First-principles data

When a sheet of Sb2S3 is calculated with SevenNet-0 (machine-learned potential), the mean in-plane stiffness (2D Young's modulus) is 33.54 N/m. When CaF2-type NiSi₂ (at 16 GPa) is calculated with rSCAN, the DOS within ~0.2 eV of EF is 0.252 states/eV per atom and the mean carrier speed at the Fermi energy is 6.364 10⁵ m/s. We ran DFT (PBEsol) on Cs₂CuInCl₆ in Fm3̄m and found that its volume per atom is 26 A^3/atom. When NaSbSTe in Pmm2 (at 2 GPa) is calculated with CHGNet 0.3.0 (machine-learned potential), the volume per atom is 25 A^3/atom. When rhombohedral GeSe is calculated with GW (G0W0@PBE), the calculated minimum direct energy gap is 0.592 eV. In experiments on GeSe (orthorhombic layered, Pnma), the smallest direct gap is 1.21 eV (300 K, photoreflectance). We ran DFT (PBEsol) on C16 Zr₂Ni in I4/mcm and found that its DOS within ~0.2 eV of EF is 1.087 states/eV per atom. When SbBr3 in C2/m (-0.8% uniaxial strain along [100]) is calculated with HSE06@PBE, the calculated E_gap is 2.9 eV. We ran PBEsol+D3 on GaP in R-3m (at 12 GPa) and found that its electron band mass is 0.25 m₀. In experiments on GaP (F-43m), the electron mass is 0.25 m_e (n-type, cyclotron mass, B along [100], pulsed-field cyclotron resonance). When NaPb in P4/mmm is calculated with DFT (PBE), the DOS within ~0.2 eV of EF is 0.465 states/eV per atom and the mean carrier speed at the Fermi energy is 10.38 10⁵ m/s. When ordered GaP₀.₂As₀.₈ in R3m (+1.5% biaxial strain in the (0001) plane, other dimensions held) is calculated with DFT (r2SCAN), the electron band mass is 0.06 m₀. We ran DFT (PBE) on MgSiO₃ in C2/m (at 6 GPa) and found that its volume per atom is 10 A^3/atom. In the lab, MgSiO3 (Pbca) at ambient pressure shows a volume of 10.40 Å³/atom (diffraction). We ran DFT (PBE) on ordered Hf₀.₅Zr₀.₅N in P6̄m2 and found that its DOS within ~0.4 eV of EF is 0.266 states/eV per atom and its ΔE vs. P3m1 order is 0.675 meV per atom. When MoGeC₂ in P3m1 is calculated with DFT (r2SCAN), the DOS within ~0.2 eV of EF is 0.412 states/eV per atom. When L12 MnPt₃ in Pm3̄m (at 12 GPa) is calculated with DFT (r2SCAN), the volume per atom is 14 A^3/atom. Measurements on MnPt3 (Pm-3m) at ambient pressure find a volume of 14.83 Å³/atom (diffraction). We ran SCAN on ordered NaCrP₀.₂₅As₀.₇₅ in Pmm2 (+2.4% uniaxial strain along [001]) (remark: doubtful: it includes the strain energy of another functional's geometry) and found that its strain energy is 3.319 meV per atom. We ran DFT-LDA on Zr2HfTiO8 in P1 (+0.5% biaxial strain in the (100) plane) and found that its lattice constant a is 4.983 Å, its b-axis length is 5.113 Å, its c lattice constant is 5.208 Å, its crystallographic density Dx is 6.811 g/cm3, its average distance from each atom to its closest neighbor is 2.006 Å and its minimum first-shell distance around Zr is 2.036 Å.